Calculated properties

According to DFT-r2SCAN, B2 Co5 Mg3 [Pbam] (spin-unpolarized) has a volume of 11.0 Å³ per atom.
At the r2SCAN+D4 level, Y6Bi2Se5S7 [Pm] shows a volume of 28.1 Å³ per atom.
According to r2SCANh, Tl2P2S6 [Immm] has a volume of 25.7 Å³ per atom. When it is measured, the volume is 24.65 Å³/atom (diffraction).
According to DFT-PBE, Ag1 Cl6 Cs2 Rh1 [Fm-3m] has a volume of 27.4 Å³ per atom.
At the DFT-r2SCAN level, Fe1 Pt1 Sb4 [P2/m] shows a volume of 22.3 Å³ per atom.
At the r2SCAN+rVV10 level, Al2 K1 Na1 S4 [P21] shows a volume of 23.0 Å³ per atom.
At the r2SCAN+D4 level, Al1 Cl8 Sb1 [Cmcm] shows a volume of 28.3 Å³ per atom.
According to r2SCAN+rVV10, Ca1 In2 S4 [R-3m] has a volume of 25.4 Å³ per atom. In experiments on Ca1 In2 S4 (Fd-3m), the volume is 22.33 Å³/atom (diffraction).